[hybrid DFT (HSE06)] copper chromium disulfide (R3m, No. 160): calculated band gap = 1.54 eV; vs experiment: CuCrS2 (R3m): band gap = 0.83 eV (nanostructure, UV-vis-NIR absorption)
[vdW-DF3-opt2] SnGeTe2 (P4/mmm, No. 123): calculated band gap = 0.00 eV
[DFT (r2SCAN)] Zn2(BO3)(OH) (P21, No. 4): calculated band gap = 3.58 eV; vs experiment: band gap = 5.33 eV (powder, 295 K, diffuse reflectance)
[hybrid DFT (HSE06)] BaCuTeF (P4/nmm, No. 129): calculated band gap = 1.94 eV; vs experiment: band gap = 2.3 eV
[hybrid DFT (HSE06)] AgBiHgI6 (C2, No. 5): calculated band gap = 1.98 eV
[DFT (r2SCAN)] BaCdSbH (Pmn21, No. 31): calculated band gap = 1.12 eV
[hybrid DFT (HSE06)] NaAuH3 (C2/m, No. 12): calculated band gap = 0.53 eV
[hybrid DFT (HSE06)] TmOCl (R-3m, No. 166) (remark: 4f levels left out): calculated band gap = 6.02 eV
[HSE06+D3] AlHS (P3m1, No. 156): calculated band gap = 4.08 eV
[hybrid DFT (HSE06)] Cu2ZrCl6 (P-1, No. 2): calculated band gap = 2.79 eV
[G0W0 with spin-orbit coupling] Ca2PBr (R-3m, No. 166): calculated band gap = 3.08 eV
[DD-r²SCANH with spin-orbit coupling] RbCu3Br4 (I222): calculated band gap = 4.23 eV